{"compound": "NiAs-type PtSb", "method": "GGA-PBE", "density [g/cm^3]": 12.29, "average nearest-neighbor distance ⟨dNN⟩ [Å]": 2.791, "a [Å]": 4.218, "cell parameter along the c axis [Å]": 5.556, "⟨dNN⟩ (Sb site, 6-fold coordination) [Å]": 2.804, "observed": "a = 4.14, c = 5.48 Å (NiAs type (B8))"}
{"compound": "Mg3Cd5O8", "space_group": "Pm", "method": "GGA-PBE", "cell volume per atom [A^3/atom]": 15.0}
{"compound": "rhombohedral AlCu", "space_group": "R-3m", "system": "+2.4% uniaxial deformation along [0001]", "method": "PW91", "lowest q = 0 optical phonon frequency ν_opt (minus sign if imaginary) [cm-1]": 153.2}
{"compound": "orthorhombic MgCuPCl", "space_group": "Pmm2", "method": "PW91", "cell volume per atom [A^3/atom]": 22.7}
{"compound": "YCl3", "system": "two-dimensional structure", "method": "GGA-PBEsol", "mean 2D Young's modulus [N/m]": 10.38}
{"compound": "WMoS4", "system": "two-dimensional structure", "method": "PET-OMat-S (machine-learned potential)", "mean 2D Young's modulus [N/m]": 118.8}
{"compound": "SnGe2SiO8", "space_group": "Cmmm", "method": "rigid-ion Morse (force field)", "remark": "without LO-TO splitting", "highest optical phonon frequency at Γ [cm-1]": 969}
{"compound": "tetragonal La2ScAlO6", "space_group": "P4/mmm", "system": "cell parameters taken from La2FeAlO6", "method": "r²SCAN", "calculated lowest direct band-gap energy E_dir [eV]": 3.365}
{"compound": "tetragonal Sr2HfZrO6", "space_group": "I4/m", "method": "MACE-MPA-0 (machine-learned potential)", "cell volume per atom [A^3/atom]": 14.2}
{"compound": "hexagonal Zr2TaNbN4", "space_group": "P-6m2", "method": "r²SCAN", "remark": "doubtful: it includes the strain energy of another functional's geometry", "heat of formation [eV per atom]": -1.57}
{"compound": "monoclinic SiGe5N8", "space_group": "Pm", "method": "HSE06@PBE", "calculated lowest direct band-gap energy E_dir [eV]": 4.042}
{"compound": "Sr3CuFe2O6", "space_group": "P4/mmm", "system": "-0.8% biaxial strain in the (001) plane", "method": "GGA-PBEsol", "strain along the (001) plane normal [%]": 0.740}
{"compound": "Heusler ScCu2In", "method": "GGA-PBE", "mean density of states in a window of roughly ±0.2 eV centred on EF [states/eV per atom]": 0.384, "⟨vF⟩ [10⁵ m/s]": 6.076, "G_VRH [GPa]": 44.77, "polycrystalline Young's modulus (Hill) [GPa]": 116.3, "elastic constant C11 [GPa]": 126.9, "elastic constant C12 [GPa]": 80.97}
{"compound": "zinc-blende GaN", "method": "r²SCAN+rVV10", "cell volume per atom [A^3/atom]": 11.4, "observed": "GaN (P63mc): volume 11.52 Å³/atom (diffraction)"}
{"compound": "monoclinic FeCd13", "space_group": "C2/m", "system": "+1.5% uniaxial deformation along [010]", "method": "GGA-PBEsol", "remark": "doubtful", "net magnetic moment μ [μB/atom]": 0.14}
{"compound": "rhombohedral CuGaCr2Se6", "space_group": "R3", "method": "GGA-PBEsol", "cell volume per atom [A^3/atom]": 19.3}
{"compound": "tetragonal Hg2BeSeTe2", "space_group": "I-4m2", "method": "SevenNet-l3i5 (machine-learned potential)", "cell volume per atom [A^3/atom]": 29.6}
{"compound": "hexagonal InScS3", "space_group": "P6_3/mmc", "method": "MACE-MPA-0 (machine-learned potential)", "remark": "without LO-TO splitting", "highest optical phonon frequency at Γ [cm-1]": 388}
{"compound": "Ge3TiO8", "space_group": "P-43m", "method": "MACE-MPA-0 (machine-learned potential)", "heat of formation [eV per atom]": -1.69}
{"compound": "In2Sc5N7", "space_group": "I-4m2", "method": "MACE-MPA-0 (machine-learned potential)", "cell volume per atom [A^3/atom]": 15.1}
{"compound": "monoclinic NiSnNb2O8", "space_group": "C2/m", "method": "GGA-PBE", "remark": "doubtful", "direction-averaged hole mass mh (harmonic mean) [m_e]": 7.779}
{"compound": "rhombohedral MgAl2O4", "space_group": "R3m", "method": "SCAN", "remark": "doubtful: it includes the strain energy of another functional's geometry", "heat of formation [eV per atom]": -3.32, "observed": "MgAl2O4 (spinel, Fd-3m): formation enthalpy -552.8 kcal/mol (298 K)"}
{"compound": "B27 TiSi", "system": "+3% uniaxial deformation along [100]", "method": "LDA", "mean density of states in a window of roughly ±0.2 eV centred on EF [states/eV per atom]": 0.328}
{"compound": "HfZr3O8", "space_group": "Cmmm", "method": "GGA-PBE", "cell volume per atom [A^3/atom]": 13.0}
{"compound": "tetragonal GaPO4", "space_group": "I-4", "method": "r²SCAN", "G_VRH [GPa]": 19.87, "polycrystalline Young's modulus (Hill) [GPa]": 47.55, "elastic constant C11 [GPa]": 59.46, "elastic constant C12 [GPa]": -9.97, "elastic constant C13 [GPa]": 22.74}
{"compound": "rhombohedral MgCd2Zn2S5", "space_group": "R3m", "method": "PBE+D3(BJ)", "heat of formation [eV per atom]": -0.92}
{"compound": "μ-Nb6Co7", "space_group": "R-3m", "system": "(0001) biaxial strain, ε = +3%", "method": "GGA-PBEsol", "cell volume per atom [A^3/atom]": 13.7}
{"compound": "rhombohedral AsSbSeTe2", "space_group": "R3m", "method": "PET-OMAD-S+D3(BJ) (machine-learned potential)", "cell volume per atom [A^3/atom]": 26.0}
{"compound": "rhombohedral RuNiSi4", "space_group": "R-3m", "system": "P = 7.5 GPa", "method": "GGA-PBEsol", "mean density of states in a window of roughly ±0.2 eV centred on EF [states/eV per atom]": 0.328}
{"compound": "monoclinic Sn3Ge4Si3", "space_group": "Cm", "system": "(100) biaxial strain, ε = +1.6%", "method": "GGA-PBE", "largest Sn–ligand distance in the first coordination shell [Å]": 2.713, "strain along the (100) plane normal [%]": -0.809}
{"compound": "zinc-blende FeN", "system": "(001) biaxial strain, ε = +1.2%", "method": "PET-MAD-S 1.6 (machine-learned potential)", "strain energy per atom [meV per atom]": 2.808, "mean biaxial stress (tension positive) [GPa]": 3.894}
{"compound": "In2PSb", "space_group": "R-3m", "system": "+3% biaxial strain in the (0001) plane, other dimensions held", "method": "LAK", "mean density of states in a window of roughly ±0.2 eV centred on EF [states/eV per atom]": 0.457, "⟨vF⟩ [10⁵ m/s]": 7.525}